DFT results

GGA-PBEsol gives NaCaScF6 (sodium calcium scandium fluoride) in P3, trigonal a G_VRH of 46.67 GPa, an E_VRH of 119.4 GPa, a stiffness matrix element C11 of 157.0 GPa, a stiffness matrix element C12 of 58.03 GPa and a stiffness matrix element C13 of 63.82 GPa.
DFT-LDA gives silver aluminum telluride in Pmn21, orthorhombic ((100) biaxial strain, ε = -0.8%) an average DOS within approximately ±0.2 eV of the Fermi level of 0.043 states/eV per atom, a total energy per atom referenced to zero strain of 0.899 meV/atom and an avg. in-plane stress (+ = tension) of -0.575 GPa.
r²SCAN gives HfSi2GeO8 in Cmm2 an atomic volume of 9.3 A^3/atom.
rigid-ion Morse (force field) predicts that barium zirconate in R-3c, rhombohedral (remark: doubtful) has an atomic volume of 14.8 A^3/atom. Measurements on BaZrO3 (Pm-3m) find a volume of 14.73 Å³/atom (diffraction).
GGA-PBEsol predicts that MnGaSi (manganese gallium silicide) in I4/mmm, tetragonal ((001) biaxial strain, ε = +2%) (remark: without LO-TO splitting) has a highest phonon wavenumber at q = 0 (without LO–TO splitting) of 454 cm-1.
HSE predicts that Sc6AlGaN2 in Fm-3m has a lowest optical phonon frequency at Γ (imaginary shown as negative) of 112.9 cm-1.
DFT-LDA predicts that chalcopyrite CdSnAs2 in I-42d (+2% uniaxial strain along [110]) has an atomic volume of 27.4 A^3/atom.
BEEF-vdW predicts that Ti3Zn6Si2Ge in C2/m has a computed electronic band gap of 0.00 eV.
HSE predicts that Al5AsSb4 in R3m, rhombohedral has a computed minimum direct energy gap of 1.120 eV.
r²SCAN predicts that Ta2PdAu3 intermetallic in P4mm, tetragonal (remark: without LO-TO splitting) has a highest phonon wavenumber at q = 0 (without LO–TO splitting) of 171 cm-1.
HISS gives orthorhombic bismuth metasilicate in Cmc21, orthorhombic ((100) biaxial strain, ε = -0.5%) a computed minimum direct energy gap of 4.688 eV.
HSE predicts that PtNiCu2 in I-4m2 has an average DOS within approximately ±0.2 eV of the Fermi level of 0.403 states/eV per atom.
r2SCAN+D4 gives Zn3Al intermetallic in C2/m, monoclinic ((010) biaxial strain, ε = -2%) an average DOS within approximately ±0.2 eV of the Fermi level of 0.257 states/eV per atom and a mean Fermi speed of 14.03 10⁵ m/s.
PET-OMAD-S (machine-learned potential) predicts that Pb2CdS2Se in P-3m1, trigonal has a formation enthalpy of -0.53 eV atom⁻¹.
BEEF-vdW predicts that LiCuGa2Se4 (lithium copper gallium selenide) in I-42m, tetragonal (-0.5% strain applied along the [100] axis) has an atomic volume of 23.4 A^3/atom.
TASK predicts that HgZn5S6 in P3m1 has a mh* (harmonic average over directions) of 0.697 mₑ.